When neutral oxygen at an interstitial site in Ca6N2SbAs [Fm-3m, cubic] (supercell size: 30 atoms, reference: pure elements) is calculated with GGA-PBE, the E_form is -2.4 eV.
When the ZrTiO4(100) surface [C2/m, monoclinic] (18.2-Å-thick slab) is calculated with GGA-PBEsol, the specific surface energy is 0.9 J/m2.
When the In4GaPAs4(100) surface [I-4m2, tetragonal] (4.2-Å-thick slab) is calculated with AM05, the ionisation energy is 5.0 eV.
When SiGe [Cm] is calculated with GGA-PBEsol, the lattice parameter along the a axis is 13.03 Å, the unit cell dimension b is 3.930 Å and the unit cell dimension c is 6.805 Å.
Experimentally, Al0.5In0.5P (alloy, F-43m) has a smallest direct gap of 2.69 eV (film, 5 K). When AlInP2 [P-4m2, tetragonal] is calculated with GGA-PBE, the calculated electronic band gap is 1.6 eV.
When Hg3Zn3STe5 [P3m1, trigonal] is calculated with LDA, the C33 is 98.02 GPa, the C44 is 15.92 GPa and the VRH Poisson's ratio is 0.338.
We ran TPSS on Li3PSe4 [I-42m, tetragonal] and found that its hole effective mass (harmonic mean over directions) is 1.049 m_0.
When the (11-20) surface of CaTlScN2 [R3m] (3.4 Å film) is calculated with rev-vdW-DF2, the ionisation energy is 3.3 eV.